DFT results

Formula & Symmetry & Case & Method & Result & observed \\
\hline
hexagonal lithium peroxide & P6$_{3}$/mmc & [1$\bar{1}$00] axis strained by +1.5%, remaining dimensions unchanged & DD-r2SCANH & onset of strong absorption (10 per μm) 7.461 eV; reflectance at 589 nm 4.880 %; refractive index at 589 nm 1.567; extinction coefficient at 589 nm 0.000; refractive index at 193 nm 1.743; extinction coefficient at 193 nm 0.001 & - \\
Co$_{2}$Pd$_{2}$Fe & I4mm & - & PET-OMat-S (machine-learned potential) & volume 13.0 Å³/atom & - \\
CsLiTlBi & R3m & - & GGA-PBEsol & mean electron effective mass 0.25 m_e & - \\
MnFe$_{2}$Pt$_{2}$Co & P4/mmm & - & PET-OMat-S (machine-learned potential) & lowest optical phonon at the zone centre (negative if imaginary) 61.14 cm⁻¹ & - \\
Ga$_{5}$NAs$_{3}$Sb & Cm & at the lattice parameters of In$_{5}$NAs$_{3}$Sb & GGA-PBEsol & computed band gap 0.00 eV & - \\
MgCdZn$_{4}$Se$_{6}$ & P3m1 & - & GGA-PBEsol & computed smallest direct gap 0.893 eV & - \\
anatase (titanium dioxide) & - & ε$_{biax}$ = -1% in the (001) plane & PBEsol+U & volume 11.5 Å³/atom & unstrained TiO2 (I41/amd): volume 11.37 Å³/atom (298 K, diffraction) \\
SrTi$_{3}$O$_{7}$ & P2$_{1}$/m & +2% [100] uniaxial strain & r²SCAN & mean electron effective mass 1.64 m_e & - \\